Formula	Space group	Case	experimental value	Theory	Remark	Result
TiS2	C2/m	at the lattice parameters of ZrS2	-	DFT-HSE06	-	theoretical smallest direct gap 1.064 eV
ZrV2S4Se2	P-3m1	-	-	HISS	-	net moment 0.2 μB/atom
ZnC2N2S2	C2/m	-	-	rVV10	-	mean electron mass 1.17 m_e
Ba2LuPO6	Fm-3m	ε_biax = +1.6% in the (001) plane	-	optPBE-vdW	without LO-TO splitting	top optical phonon 701 cm-1
HfSnO4	Pmn2_1	-	-	DFT-r2SCAN	-	shear modulus (Hill average) 97.91 GPa; Young's modulus (Hill average) 253.6 GPa; Poisson's ratio (Hill average) 0.295; longitudinal speed of sound in a polycrystal 5.859 km/s; transverse speed of sound in a polycrystal 3.159 km/s
LaSnSbO6	P312	-	-	MACE-MPA-0 (machine-learned potential)	-	volume 15 Å³/atom
V2Pt	Fmmm	-	-	DFT-PBEsol	-	density of states within about 0.2 eV of the Fermi level 1.191 states/eV per atom; mean Fermi velocity 2.799 10⁵ m/s; Drude plasma energy (mean over directions) 4.955 eV; resistivity times mean free path, ρλ (mean over directions) 6.917 10⁻¹⁶ Ω m²
MgMn2O3	Immm	-	-	DFT-r2SCAN	not the ground state	density 4.820 g/cm³; mean distance to the nearest neighbour 2.157 Å; lattice constant a 3.088 Å; lattice constant b 4.366 Å; lattice constant c 9.312 Å; mean distance from the Mn site to its 4 nearest neighbours 2.187 Å
PtMn	P4/mmm	-1.6% uniaxial deformation along [001]	unstrained PtMn (P4/mmm): ordered moment 4.3 μB (for Mn, atomically ordered)	DFT-r2SCAN	doubtful: the run may have ended in a false, metastable or unconverged electronic or spin state	density of states within about 0.4 eV of the Fermi level 0.325 states/eV per atom; highest zone-centre vibration of the computed cell 220.2 cm⁻¹; largest spin moment on one atom 4.109 μB
Ba2AuAs	R-3m	-	-	LDA (VWN)	-	theoretical band gap 0.5 eV
HfMnGa	I4mm	-	-	PET-OMat-S (machine-learned potential)	-	lowest optical phonon at the zone centre (negative if imaginary) 155.3 cm⁻¹
SnSe2	R-3m	-	-	optB88-vdW	without LO-TO splitting	top optical phonon 236 cm-1
Mo2SSeTe2	R3m	ε_biax = -2.4% in the (0001) plane	-	rev-vdW-DF2	-	theoretical band gap 0.6 eV
LiO	C2/m	-	-	HSE06+BSE	-	binding energy of the lowest direct exciton 3.456 eV; energy of the lowest bright exciton 4.151 eV
r-BN	-	ε_biax = +2% in the (0001) plane	BN (hexagonal (layered), P63/mmc): smallest direct gap 6.42 eV (film, 300 K, photocurrent excitation spectroscopy)	DFT-HSE06	-	theoretical smallest direct gap 5.944 eV
Ga7P4As3	R3m	on the lattice of Al7P4As3	-	optB88-vdW	-	theoretical band gap 0.9 eV
ordered CdS0.6Te0.4	R3m	-	-	DFT-PBEsol	-	bulk modulus 50 GPa
AlB2-type TiB2	P6/mmm	-	-	DFT-HSE06	-	lowest optical phonon at the zone centre (negative if imaginary) 536.4 cm⁻¹
LuSeF	P4/nmm	at the lattice parameters of LaSeF	-	DFT-HSE06	-	theoretical smallest direct gap 2.563 eV
CaAuSi3	I4mm	-	-	DFT-PBEsol	-	lowest optical phonon at the zone centre (negative if imaginary) 104.4 cm⁻¹; resistivity from phonons at 300 K (in the basal plane) 16.97 μΩ cm; resistivity from phonons at 300 K (along c) 59.29 μΩ cm; electron-phonon coupling constant λ 0.571; electrons' mean free path at 300 K 7.297 nm
HfAuCu	P4/nmm	-	-	PET-OMat-S (machine-learned potential)	-	lowest optical phonon at the zone centre (negative if imaginary) 64.17 cm⁻¹
CsZn4Bi3	P4/mmm	-	-	r²SCAN+SOC	-	density of states within about 0.2 eV of the Fermi level 0.094 states/eV per atom
AgPbIrH6	P3m1	-	-	DFT (LDA)	doubtful	mean electron mass 0.66 m_e
Be2Hg5Te7	R3m	-	-	DFT-PBEsol	-	shear modulus (Hill average) 16.04 GPa; Young's modulus (Hill average) 43.02 GPa; elastic constant C11 64.04 GPa; elastic constant C12 31.95 GPa; elastic constant C13 32.26 GPa; elastic constant C33 87.93 GPa
Sr4SbCl5	Immm	-	-	DFT-PBEsol	-	energy of formation -2.2 eV/atom
LaFClI	R3m	ε_biax = -1.5% in the (0001) plane	-	rVV10	without LO-TO splitting	top optical phonon 324 cm-1
NbVPd2	P4/mmm	at the lattice parameters of TaNbPd2	-	DFT-r2SCAN	-	lowest optical phonon at the zone centre (negative if imaginary) 84.94 cm⁻¹
Li2Al2SSe3	C2	-	-	DFT-HSE06	-	theoretical band gap 4.1 eV
YAgP	P-6m2	-	-	HISS	-	bulk modulus 100 GPa
CuAg	P-6m2	-	-	optB88-vdW	-	lowest optical phonon at the zone centre (negative if imaginary) 93.58 cm⁻¹
In2Ge2Ga2Te5Se	Amm2	-	-	PET-MAD-S 1.6 (machine-learned potential)	doubtful: the cell and its end members may not have kept one structure	energy of mixing from InGeGaTe3 and InGeGaSe3 in the I4mm structure 15.67 meV/atom
Fe3Si4	I4/mmm	-	-	DFT-r2SCAN	-	density 6.169 g/cm³; mean distance to the nearest neighbour 2.343 Å; lattice constant a 2.892 Å; lattice constant c 18.01 Å; mean distance from the Fe site to its first shell of neighbours 2.537 Å